Simulation summary

1. Sc23WSe24S24 (space group P1): DFT (r2SCAN) magnetic moment 0.0 μB per atom
2. MgVO3 (space group Cmcm): r²SCAN+U average volume per atom 14 Å^3/atom [lab value: MgVO3 (Cmmm): volume = 13.88 Å³/atom (diffraction)]
3. Ti3Nb2MoB4 (space group Amm2), (122) surface: the study of adsorption in HSE06+D4 (starting from r²SCAN's structures) CO adsorption energy (HSE06+D4) -3.188 eV
4. Ruddlesden-Popper Ba2ZrS4: r²SCAN+rVV10 K_0 63 GPa
5. Sr3Pt (space group P6_322): DFT (r2SCAN) formation enthalpy -0.6 eV atom⁻¹
6. TbBiSe3 (space group Pnma): r²SCAN+rVV10 modulus of rigidity (G) 23 GPa, E 59 GPa
7. Ba2AlCr2F11 (space group P3_2): r²SCAN+U volumetric mass density 4.55 g/cm³, decomposition energy ΔE_d (compound minus competing phases) 31 meV/atom
8. hexagonal monocalcium aluminate: DFT (r2SCAN) modulus of rigidity (G) 46 GPa, E 117 GPa